DFT results

According to TM, antiperovskite La₃InN has a theoretical E_g of 0.00 eV.

According to PBEsol+D4, Au1 Cu1 Li1 P1 Se4 (I4̄) has a formation energy of -0.23 eV/atom.

According to PET-OMat-S (machine-learned potential), Ba1 La1 (P3̄m1) has a formation energy of 0.11 eV/atom.

At the r2SCAN level, CsH (P63/mmc) (remark: without LO-TO splitting) shows a maximum zone-center phonon frequency (no LO-TO splitting) of 738 1/cm.

At the OFR2 level, Cd1 Ga1 Se2 Te2 Tl1 (C2) shows a formation energy of -0.40 eV/atom.

At the LDA level, SnGe3C2 (P3m1) (-1.6% biaxial strain in the (0001) plane) shows a N(E) within ~0.2 eV of E_F of 0.166 states/eV per atom.

According to WC, In2Ga4NP4As (P1) (remark: doubtful: it includes the strain energy of another functional's geometry) has a formation energy of -0.25 eV/atom.

At the r2SCAN level, Ca1 Pt3 Si1 (I4mm) shows a ρλ along the c-axis of 33.51 10⁻¹⁶ Ω m².

According to HSE03, Ge1 Ni2 Sc2 (Immm) (+3% (010) biaxial strain) (remark: without LO-TO splitting) has a maximum zone-center phonon frequency (no LO-TO splitting) of 270 1/cm.

At the PBEsol level, LaCo2Ga2B (P4/mmm) shows a shear sound speed (polycrystalline) of 3.228 km s⁻¹ and a Debye temperature derived from elastic moduli of 435.5 K.

According to DD-RSH-CAM, Sb1 Sc1 Se3 (P2₁/m) (+2% [100] uniaxial strain) has a theoretical minimum vertical band gap of 1.554 eV.

According to PBEsol, Nb3 Ta4 (P6/mmm) has a volume of 18.0 A^3/atom.

At the HSE06 level, Ag1 Al1 Cu1 (P6̄m2) shows a Debye temperature derived from elastic moduli of 348.1 K.

According to r2SCAN, MgZnS2 (P3m1) (+2% uniaxial strain along [1-100]) has a frequency of the lowest Γ-point optical mode (negative values denote imaginary frequencies) of 79.45 1/cm, a direction-averaged lattice contribution to the thermal conductivity at room temperature of 16.21 W/(m K), a lattice thermal conductivity perpendicular to the c axis at room temperature of 17.44 W/(m K), a c-axis κ_lat at room temperature of 13.75 W/(m K) and a mean phonon thermal conductivity κ_ph at room temperature, excluding phonon-isotope scattering of 16.91 W/(m K).

According to PBEsol, ScZrCoZn (P4mm) has a formation energy of -0.33 eV/atom.

According to r2SCAN+D3(BJ)-ATM+SOC, Cd1 Cu1 Pt2 (P4/mmm) has a volume of 15.0 A^3/atom.

According to B3LYP, Mg1 O2 Sn1 (I4mm) (+1% (100) biaxial strain) has a theoretical E_g of 3.38 eV.

At the GFN1-xTB (tight binding) level, Pb2SeTe (P4/nmm) (+2.4% biaxial strain in the (001) plane, other dimensions held) shows a total energy per atom referenced to zero strain of 27.55 meV per atom and a mean in-plane stress (negative in compression) of 6.132 GPa.

At the HSE06 level, Ag3 Al1 Ga2 Li3 Sc3 (Imm2) shows an energy relative to the composition-weighted average of LiScAgAl and LiScAgGa in their F4̄3m forms of 0.156 meV per atom.

According to OFR2, Cu1 Mo4 Pt3 (Cmm2) (remark: doubtful: it includes the strain energy of another functional's geometry) has a formation energy of -0.21 eV/atom.

At the r2SCAN level, Pd1 Pt7 (Fm3̄m) shows a theoretical density of 20.08 g/cm^3, an average nearest-neighbor distance of 2.782 Å, a cell length a of 7.867 Å and a mean distance between the palladium site and the 12 closest atoms of 2.782 Å.

At the PET-OMAD-S (machine-learned potential) level, Sr3 Zn1 (P4/mmm) shows a volume of 39.5 A^3/atom.

According to AM05, Nb1 Rb1 Se3 (Cmc2₁) has a theoretical E_g of 0.00 eV.

At the HSE06 level, Mg1 O1 (P3m1) (+2.4% [11̄00]/[112̄0] shear strain) shows a theoretical minimum vertical band gap of 5.217 eV. When unstrained Mg1 O1 (cubic, Fm-3m) is measured, the band gap is 7.5 eV.

At the HSE06 level, LaNb2Ru3 (P4/mmm) (+1.6% biaxial strain in the (100) plane) shows a volume of 18.2 A^3/atom.

At the HISS level, AlCu (I41/amd) shows a theoretical E_g of 0.00 eV. In the lab, AlCu (body-centered orthorhombic) shows a band gap of 0 eV (metallic, no gap).

According to MACE-MPA-0 (machine-learned potential), Ca1 La1 Ru2 Sn2 (P4mm) (+3% (001) biaxial strain) (remark: without LO-TO splitting) has a maximum zone-center phonon frequency (no LO-TO splitting) of 170 1/cm.

At the PBEsol level, Sc2ZrPdPt2 (C2/c) (+2% biaxial strain in the (001) plane, other dimensions held) shows a theoretical E_g of 0.00 eV.

At the PET-OMat-S (machine-learned potential) level, beta-cristobalite SiO₂ (I4̄2d) shows a direction-averaged lattice contribution to the thermal conductivity at room temperature of 13.00 W/(m K), a lattice thermal conductivity perpendicular to the c axis at room temperature of 13.57 W/(m K), a c-axis κ_lat at room temperature of 11.86 W/(m K) and a mean phonon thermal conductivity κ_ph at room temperature, excluding phonon-isotope scattering of 13.02 W/(m K). As measured, SiO2 (P3221) has a thermal conductivity of 6.21 W/(m K) (in the basal plane, 300 K, TPRC recommended value from measurements). As measured, SiO2 (amorphous, fused quartz) has a thermal conductivity of 1.38 W/(m K) (300 K). As measured, SiO2 (α-quartz, P3121) has a thermal conductivity of 12.1 W/(m K) (single crystal, along c).

At the HSE06+D3(BJ) level, ZrO2 (R-3m) shows a theoretical minimum vertical band gap of 5.780 eV. In experiments on ZrO2 (monoclinic, P21/c), the smallest direct gap is 5.3 eV (electron energy loss spectroscopy).

At the r2SCAN level, Hf2 In1 Zn1 (P4/mmm) shows a cell length a of 3.047 Å, a lattice constant c of 8.402 Å, a theoretical density of 11.44 g/cm^3 and an average nearest-neighbor distance of 2.918 Å.

According to PET-OMat-S (machine-learned potential), Li1 Na1 Pb1 Se4 Zn1 (Pc) has a G_H of 9.99 GPa, an E_Hill of 26.66 GPa, a Poisson's ratio ν_H in the Hill approximation of 0.334, a longitudinal wave speed c_L in a polycrystal of 3.001 km s⁻¹, a shear sound speed (polycrystalline) of 1.497 km s⁻¹ and a Debye temperature derived from elastic moduli of 163.1 K.